Simulation summary

We ran optB88-vdW on Zn4SeTe2S (Cm) (-0.8% uniaxial strain along [001]) and found that its volume is 25.1 Å³ per atom.
We ran DFT-PBEsol on tetragonal MnFeCo3Pt3 (P4mm) and found that its volume is 12.6 Å³ per atom.
When rhombohedral Cs3Rb2CuBiSb (R3m) is calculated with DFT-HSE06, the volume is 44.1 Å³ per atom.
When orthorhombic Cu2Ge2SSe3 (Cmmm) is calculated with PET-OMat-S (machine-learned potential), the volume is 18.8 Å³ per atom.
When trigonal Hf3CoNi2Si3 (P3m1) is calculated with SG4, the volume is 15.9 Å³ per atom.
When ZnNi5 (Cmmm) (+1.5% uniaxial strain along [100]) is calculated with DFT-PBEsol, the volume is 10.7 Å³ per atom.
We ran DFT-r2SCAN on orthorhombic RhNiAg2Al4 (Imm2) and found that its volume is 14.2 Å³ per atom.
In the lab, unstrained C16H24Cl2N2O4 (P-1) shows a volume of 8.71 Å³/atom (100 K, diffraction). When triclinic C16H24Cl2N2O4 (P-1) (biaxial ε_∥ = -1%, (001) plane) is calculated with r2SCAN+D3(BJ), the volume is 8.4 Å³ per atom.